Calculated properties

We ran PBEsol on TaSi₂C₃ (P3m1, trigonal) and found that its lattice parameter a is 3.157 angstrom, its lattice parameter c is 8.046 angstrom, its mass per unit volume is 6.530 g/cc, its average distance from each atom to its closest neighbor is 1.931 angstrom, its minimum first-shell distance around Ta is 2.038 angstrom and its longest center-to-vertex distance in the Ta coordination polyhedron is 2.153 angstrom.
When TiNbC₂ (P4/mmm, tetragonal) is calculated with optB88-vdW, the near-Fermi-level density of states (DOS, window half-width ≈ 0.2 eV) is 0.322 states/eV per atom and the avg. Fermi velocity v_F is 6.336 10⁵ m/s.
We ran PBE on TlGaSe₂ (I222, orthorhombic) and found that its longest center-to-vertex distance in the Ga coordination polyhedron is 4.099 angstrom.
We ran PBEsol on ScTlSe2 (R-3m) (-1.2% uniaxial strain along [0001]) (remark: without LO-TO splitting) and found that its highest-frequency Γ mode without LO–TO splitting is 263 1/cm.
When Na₂FeO₄ (Cmcm, orthorhombic) (AFM, alternating (001) planes) is calculated with r²SCAN, the magnetic moment per atom is 0.0 Bohr magnetons per atom.
We ran PBEsol on Cu3Au-type PaIr₃ (biaxial ε_∥ = +2.4%, (001) plane) and found that its near-Fermi-level density of states (DOS, window half-width ≈ 0.2 eV) is 0.497 states/eV per atom, its avg. Fermi velocity v_F is 6.011 10⁵ m/s, its strain-induced change in total energy is 25.70 meV per atom and its mean in-plane stress σ_∥ (positive = tensile) is 9.995 GPa.
When RuCo₃NiSi₁₀ (Imm2, orthorhombic) is calculated with rSCAN (remark: doubtful: it includes the strain energy of another functional's geometry), the heat of formation is -0.4 eV atom⁻¹.
We ran PBEsol on aktashite (Cu₆Hg₃As₄S₁₂) (+3% axial strain along [0001] at fixed cross-section) (remark: without LO-TO splitting) and found that its highest-frequency Γ mode without LO–TO splitting is 359 1/cm.
We ran MACE-MPA-0+D3(BJ) (machine-learned potential) on AlPS₄ (I222, orthorhombic) (biaxial ε_∥ = +1.6%, (001) plane) (remark: doubtful: it relaxed to a cell whose proportions differ from the given one's by over 8%) and found that its cell volume per atom is 24 Å³/atom. As measured, unstrained AlPS4 (P222) has a volume of 23.99 Å³/atom (diffraction).
When AlB₃P₄ (Imm2, orthorhombic) is calculated with PBEsol+D3(BJ) (remark: doubtful), the near-Fermi-level density of states (DOS, window half-width ≈ 0.2 eV) is 0.051 states/eV per atom.
We ran r²SCAN on rock-salt ZnO (Fm3̄m, cubic) (remark: without LO-TO splitting) and found that its highest-frequency Γ mode without LO–TO splitting is 231 1/cm. In experiments on ZnO (P63mc), the highest zone-centre phonon is 552 cm⁻¹ (the silent B1 mode, at 10 K, by inelastic neutron scattering, on a single crystal).
When ordered Na₀.₂₅Li₁.₇₅O (Cm, monoclinic) (biaxial ε_∥ = +1%, (010) plane) is calculated with PBE (remark: doubtful), the orientationally averaged effective hole mass (harmonic average) is 2.342 m₀.
We ran MACE-MPA-0 (machine-learned potential) on BC8 C (under 2.5 GPa pressure) and found that its cell volume per atom is 5 Å³/atom. Experiment gives C (Fd-3m) at ambient pressure a volume of 5.67 Å³/atom (diffraction).
We ran HSE06@PBE on defect chalcopyrite ZnGa₂S₄ (biaxial ε_∥ = +1%, (001) plane) and found that its computed direct gap E_g,dir is 3.396 eV.
We ran PBEsol on ordered Hf₀.₂₅Ti₀.₇₅Si (Pmn2₁, orthorhombic) (Pmn21 site ordering, fraction of unlike pairs = 40%) and found that its near-Fermi-level density of states (DOS, window half-width ≈ 0.4 eV) is 0.393 states/eV per atom.
When CdCu₂ (I4/mmm, tetragonal) is calculated with PET-OMat-S (machine-learned potential), the heat of formation is 0.1 eV atom⁻¹. As measured, CdCu2 (MgZn2 type (C14), P63/mmc) has a formation enthalpy of -6.4 kJ/mol, or -0.022 eV/atom (298 K).
When ordered Sn₀.₅Ge₀.₅Te (Pmn2₁, orthorhombic) (biaxial ε_∥ = -2.25%, (010) plane) is calculated with PBE (remark: doubtful), the near-Fermi-level density of states (DOS, window half-width ≈ 0.2 eV) is 0.059 states/eV per atom.
We ran revPBE on an atomically thin sheet of WReTe₄ and found that its near-Fermi-level density of states (DOS, window half-width ≈ 0.2 eV) is 0.336 states/eV per atom.
When cubic BaSnO3 (Pm-3m) is calculated with PBE+SOC, the m_e* is 0.12 m₀. Measurements on BaSnO3 (cubic perovskite, Pm-3m) find an electron mass of 0.36 m_e (film, 7.6e+20 carriers per cm³, heavily n-type doped, nonparabolic band).
We ran PBE0@PBE on MgSnO₃ (R32, rhombohedral) and found that its computed band gap is 4.7 eV. In experiments on MgSnO3 (phase not stated), the optical gap is 3.38 eV (film, direct allowed, spray-deposited from 1:1 Mg:Sn solution, annealed at 500 C, Tauc plot).
We ran PBEsol on HfZrC2 (R-3m) (-2% biaxial strain in the (0001) plane) and found that its strain along the (0001) plane normal is 1.141 %.
We ran r²SCAN on MgCdZn₄O₆ (P2/m, monoclinic) ((001)-plane biaxial strain: +1.6%, cell clamped out of plane) and found that its m_e* is 0.21 m₀.
We ran SevenNet-0 (machine-learned potential) on MgIn₂N₂F₂ (F4̄3m, cubic) and found that its lowest zone-centre optic mode frequency (negative when imaginary) is 16.50 1/cm.
We ran PBE on rock-salt InSe (Fm3̄m, cubic) and found that its lattice parameter a is 5.923 angstrom, its mass per unit volume is 6.194 g/cc and its average distance from each atom to its closest neighbor is 2.962 angstrom. As measured, InSe (rhombohedral, R3m) has a density of 5.59 g/cm³.
When AuSn₂ (Fm3̄m, cubic) is calculated with r²SCAN, the near-Fermi-level density of states (DOS, window half-width ≈ 0.2 eV) is 0.506 states/eV per atom.
We ran rev-vdW-DF2 on germanane (GeH) (P3̄m1, trigonal) and found that its computed direct gap E_g,dir is 0.716 eV.
When LiYHfZrO6 (I-4) is calculated with r²SCAN (remark: doubtful: it includes the strain energy of another functional's geometry), the heat of formation is -3.5 eV atom⁻¹.
When Ba₃Ru₂O₇ (I4/mmm, tetragonal) (under uniaxial strain of +1% in the [001] direction) is calculated with PBEsol (remark: doubtful), the magnetic moment per atom is 0.2 Bohr magnetons per atom.
We ran PBE on Ru₂CoNiSi₈ (R3m, rhombohedral) (under 4 GPa pressure) and found that its lattice parameter a is 3.799 angstrom, its lattice parameter c is 39.65 angstrom, its mass per unit volume is 5.474 g/cc, its average distance from each atom to its closest neighbor is 2.348 angstrom, its minimum first-shell distance around Ru is 2.382 angstrom and its longest center-to-vertex distance in the Ru coordination polyhedron is 2.490 angstrom.
When MgSiN₂ (R3̄m, rhombohedral) is calculated with PBE, the lowest zone-centre optic mode frequency (negative when imaginary) is 272.6 1/cm.
When Pb2HfTiO6 (Fm-3m) (-2.25% biaxial strain in the (001) plane, other dimensions held) is calculated with PET-MAD-S 1.6+D3(BJ) (machine-learned potential), the strain-induced change in total energy is 19.28 meV per atom and the mean in-plane stress σ_∥ (positive = tensile) is -11.27 GPa.
When MnFe₂PtGe₂ (P3m1, trigonal) is calculated with MACE-MPA-0 (machine-learned potential), the heat of formation is -0.2 eV atom⁻¹.